Simulation summary

Crystal  Symmetry  System  Functional  Result  experimental value
Sc2O2S  P63/mmc  -  PBE  ρ_calc 3.73 g/cc; formation energy with respect to competing phases -25 meV atom⁻¹; crystal binding energy relative to isolated atoms 6.54 eV/atom  -
Ni2Rh  Immm  -  PBE  total magnetic moment per atom 0.78 μB/atom  -
MnCoAs  Pnma  -  PBE  ρ_calc 8.13 g/cc; formation energy with respect to competing phases -52 meV atom⁻¹; crystal binding energy relative to isolated atoms 4.21 eV/atom; density of states at the Fermi energy 0.33 per eV per atom  -
Na2ZrF6  P312  -  r2SCAN0  mean atomic volume 14.4 Å3/atom  Na2ZrF6 (P21/c): volume = 13.34 Å³/atom (diffraction)
LuSeF  Pnma  -  r2SCAN+rVV10  ρ_calc 7.56 g/cc; formation energy with respect to competing phases 2 meV atom⁻¹; crystal binding energy relative to isolated atoms 5.87 eV/atom  -
MoN (molybdenum mononitride)  P-6m2  ISPIN = 1  r2SCAN  shear modulus 220 GPa; Young's modulus E 550 GPa  MoN (P63mc): shear modulus = 190 GPa (ultrasonic sound velocities)
NbVMoO8  Cm  -  r2SCAN  ρ_calc 4.11 g/cc; formation energy with respect to competing phases 54 meV atom⁻¹; crystal binding energy relative to isolated atoms 6.02 eV/atom  -
RbReN3Cl5  P-1  -  r2SCAN+rVV10  mean atomic volume 23.1 Å3/atom  -